Calculated properties

MgSn3Te4 (I4/mmm); vdW-DF3-opt2; volume 30.9 Å³ per atom
Li2SbAsTe4 (R-3m); r2SCAN+rVV10; volume 26.6 Å³ per atom
NaAcS2 (R-3m); r²SCAN; volume 27.5 Å³ per atom
1T-TaTe2 (P-3m1); r2SCAN+rVV10; volume 27.3 Å³ per atom; vs observed: TaTe2 (C2/m): volume = 26.32 Å³/atom (diffraction)
SrAcAlO4 (I4mm); PBEsol; volume 13.1 Å³ per atom
CsInBr3 (P21/c); r2SCAN+rVV10; volume 40.5 Å³ per atom
LuMg2TaO6 (R3); HSE06; volume 11.5 Å³ per atom
Cu3Al5 (F-43m); r²SCAN; volume 15.6 Å³ per atom
In(NH3)2HF2 (C2/m); HSE06+D3; volume 9.1 Å³ per atom
ordered CaSn0.5Ge0.5Te2 (Cm); r²SCAN; volume 32.1 Å³ per atom
SrS5O16 (P1); r2SCAN+rVV10; volume 14.3 Å³ per atom
Tl3VO4 (Imm2); r²SCAN; volume 19.7 Å³ per atom
La2(CN2)F4 (R-3m); r²SCAN; volume 14.7 Å³ per atom
NaSrP (P63/mmc); r2SCAN+rVV10; volume 24.8 Å³ per atom
NbNiTl (F-43m); r2SCAN+rVV10; volume 17.8 Å³ per atom
VW2B4 (Immm); r²SCAN; volume 9.3 Å³ per atom
NaAcGeS4 (P21); PBEsol; volume 26.4 Å³ per atom
ammonia gallane (Ga(NH3)H3) (Cmc21); HSE06+D3; volume 9.7 Å³ per atom
NaBaCoH6 (F-43m); r²SCAN; volume 12.1 Å³ per atom
YCd2SbO6 (R3); HSE06; volume 13.1 Å³ per atom
Ag2AuI3 (P3m1); r²SCAN; volume 34.9 Å³ per atom
TiH4As2O9 (Iba2); r²SCAN; volume 10.7 Å³ per atom
In2TeCl6 (Fm-3m); r2SCAN+rVV10; volume 27.8 Å³ per atom
ordered Ga0.5Al0.5VO4 (Cm); PBE; volume 11.4 Å³ per atom
Mo2PoSe4 (P-3m1); r2SCAN+rVV10; volume 22.8 Å³ per atom
K13S2 (R-3); r²SCAN; volume 61.3 Å³ per atom
CuZnAsSe4 (I-4); r²SCAN; volume 23.1 Å³ per atom
TiNb2 (C2/m); r²SCAN; volume 17.7 Å³ per atom
Hf3Zr3ReBi2 (P-62m); r²SCAN; volume 22.5 Å³ per atom
ThIrGa (P-62m); r²SCAN; volume 20.6 Å³ per atom
NaMnBi (Cmcm); r2SCAN+rVV10; volume 25.1 Å³ per atom
CaPbSb2Br4 (P3m1); r2SCAN+rVV10; volume 34.2 Å³ per atom